First-principles data

Q: What does DFT (r2SCAN) give for Cd6SnO8 in Fm-3m?
A: The volume is 13.7 Å³ per atom.

Q: What does DFT (r2SCAN) give for MgTiPt2 in Fm-3m?
A: The volume is 15.6 Å³ per atom.

Q: What does r2SCAN+U give for Ba2Co2AlF11 in P32?
A: The volume is 13.7 Å³ per atom.

Q: What does DFT (r2SCAN) give for Hf4CN in I41md?
A: The volume is 15.8 Å³ per atom.

Task: estimate the hybrid DFT (HSE06) result for Bi4MgTe7 in P-3m1.
Answer: volume 34.6 Å³ per atom

Q: What does DFT (r2SCAN) give for Mo7Tc in Im-3m?
A: The volume is 15.5 Å³ per atom.

Measurements on Pb(OH)Cl (C2/m) find a volume of 17.49 Å³/atom (diffraction).
Q: What does rev-vdW-DF2 give for Pb(OH)Cl in C2/m?
A: The volume is 17.7 Å³ per atom.

Q: What does r2SCAN+U give for MgFeBr4 in P-1?
A: The volume is 27.5 Å³ per atom.

Task: estimate the DFT (r2SCAN) result for CdTa2N3 in P6_3/mcm.
Answer: volume 11.2 Å³ per atom

In experiments on Ba2ZrO4 (I4/mmm), the volume is 17.16 Å³/atom (diffraction).
Task: estimate the r2SCAN0 result for Ruddlesden-Popper Ba2ZrO4 in I4/mmm.
Answer: volume 16.7 Å³ per atom

Q: What does r2SCAN+rVV10 give for CuZn2AlS4 in I-4?
A: The volume is 18.8 Å³ per atom.

As measured, Ta2S (Pbcm) has a volume of 17.35 Å³/atom (diffraction).
Q: What does vdW-DF3-opt2 give for Ta2S in P4/nmm?
A: The volume is 16.8 Å³ per atom.

Task: estimate the DFT (r2SCAN) result for ordered Mg0.2Zn0.8S in Cmc2_1.
Answer: volume 20.2 Å³ per atom

As measured, PtSn (P63/mmc) has a volume of 19.81 Å³/atom (diffraction).
Task: estimate the DFT (r2SCAN) result for NiAs-type PtSn in P63/mmc.
Answer: volume 20.3 Å³ per atom

Task: estimate the DFT (r2SCAN) result for hexagonal LiZnSb in P63mc.
Answer: volume 20.2 Å³ per atom

Task: estimate the DFT (r2SCAN) result for ordered Zr0.5Ti0.5Si in Pmn2_1.
Answer: volume 16.2 Å³ per atom